DFT results

formula  space group  system  measured  method  remark  result
ordered SnS1.5Se0.5  Cm  at 3 GPa  -  r2SCAN+D3(BJ)  -  hole mass (harmonic mean over directions) 1.002 m_e
Co2PF  R-3m  -  -  CHGNet 0.3.0 (machine-learned potential)  doubtful: it relaxed to a cell whose proportions differ from the given one's by over 8%; without LO-TO splitting  top optical phonon 297 cm-1
B2NP  P-6m2  -  -  LDA  -  energy of formation 0.09 eV/atom
Ge2As2Te5  P-3m1  +1.2% biaxial strain in the (0001) plane  -  LDA  -  energy relative to the unstrained cell 2.193 meV/atom; mean in-plane stress, positive in tension 1.154 GPa
ordered Hf0.25Zr0.75O2  P-4m2  -4.5% biaxial strain in the (001) plane  -  PET-OMAD-S (machine-learned potential)  -  volume 10.3 Å³/atom
rock-salt TiN  Fm-3m  -  -  r2SCAN  -  density of states within about 0.2 eV of the Fermi level 0.397 states/eV per atom; mean Fermi velocity 7.454 10⁵ m/s
ErNi4Ag  F-43m  -  -  PBEsol  -  volume 13.4 Å³/atom
Nb2CoCuSn2  P3m1  -  -  PBEsol  -  density of states within about 0.2 eV of the Fermi level 0.801 states/eV per atom
Fe3CoNi8  P2/m  -1.5% biaxial strain in the (010) plane  -  r2SCAN  -  density of states within about 0.4 eV of the Fermi level 0.526 states/eV per atom; spin polarisation near the Fermi level -49.16 %; largest spin moment on one atom 3.066 μB
Tl3AsS3  R3m  at 1 GPa  -  GLLB-SC  -  mean electron mass 0.34 m_e
LaZn2  P6/mmm  -  -  r2SCAN  -  lattice constant a 4.598 Å; lattice constant c 3.738 Å; density 6.542 g/cm³; mean distance to the nearest neighbour 2.852 Å
ordered Sc0.5Ga0.5N  P3m1  -  -  HSEsol  -  calculated smallest direct gap 3.418 eV
K2Hf2O5  Pnna  -  -  PBEsol  -  volume 14.8 Å³/atom
InVP2Cl2  Pm  -  -  PBE+D3(BJ)  -  density 4.071 g/cm³; mean distance to the nearest neighbour 2.429 Å; lattice constant a 4.433 Å; lattice constant b 3.377 Å; lattice constant c 8.141 Å; β of the conventional cell 91.89 °
TiMoNi2Si2  Pmc21  -  -  SevenNet-0 (machine-learned potential)  -  bulk modulus 188 GPa
ordered Hf0.25Ti0.75O2  Cmmm  +0.75% uniaxial strain along [010]  -  PBEsol  -  lattice constant a 6.556 Å; lattice constant b 6.644 Å; lattice constant c 6.011 Å; density 5.709 g/cm³; mean distance to the nearest neighbour 1.959 Å; shortest distance from Ti to its first shell of neighbours 1.934 Å
ferruccite (NaBF4)  Cmcm  +2% biaxial strain in the (001) plane  unstrained NaBF4 (Cmcm): volume = 12.11 Å³/atom (diffraction)  PBE  -  volume 13.1 Å³/atom
β-tin  -  -  volume = 27.05 Å³/atom (diffraction)  PET-MAD-S 1.6 (machine-learned potential)  -  volume 27.6 Å³/atom
NbMo2GeSi5  Cm  -  -  revTPSS  -  density of states within about 0.2 eV of the Fermi level 0.310 states/eV per atom
ordered Ga0.5Al0.5As0.5Sb0.5  P3m1  -1.6% uniaxial strain along [0001]  -  LDA  -  lowest optical phonon at the zone centre (negative if imaginary) 47.05 cm⁻¹
Ga5InAs6  P3m1  -  -  PET-OMat-S (machine-learned potential)  -  energy of formation -0.30 eV/atom
PbCaSn2O6  I-42m  -  -  WC  doubtful: it includes the strain energy of another functional's geometry  energy of formation -1.93 eV/atom
ordered Sn0.625Si0.375  P-43m  -  -  GFN1-xTB (tight binding)  -  lowest optical phonon at the zone centre (negative if imaginary) -25.19 cm⁻¹
cubic perovskite lanthanum aluminate  -  -  LaAlO3 (amorphous): band gap = 5.6 eV  HSE06@PBE  -  calculated band gap 5.17 eV
HfZr2Si3C6  P31m  -  -  SCAN  -  hole mass (harmonic mean over directions) 0.429 m_e
HfSi3O8  C222  -  -  mBJ  -  mean electron mass 0.52 m_e
CrPdOSe  Pm  -  -  SCAN  -  density of states within about 0.4 eV of the Fermi level 0.465 states/eV per atom; largest spin moment on one atom 2.692 μB
KCoZn3F9  Cc  -  -  r2SCAN  -  net moment 0.21 μB/atom
bcc silver  -  -  Ag (Fm-3m): volume = 17.06 Å³/atom (diffraction)  CHGNet 0.3.0 (machine-learned potential)  -  volume 18.0 Å³/atom
PbSi3C4  R3m  on the lattice of GeSi3C4  -  PBEsol  -  calculated band gap 0.00 eV
Fe5Si3  P63/mcm  -3.6% biaxial strain in the (0001) plane, other dimensions held  unstrained Fe5Si3 (D8_8 (Mn5Si3 type), P63/mcm): saturation moment per atom = 0.606 μB (0 K)  LDA  -  net moment 0.83 μB/atom
Ga4As3Sb  Cm  -  -  PBE  -  volume 25.5 Å³/atom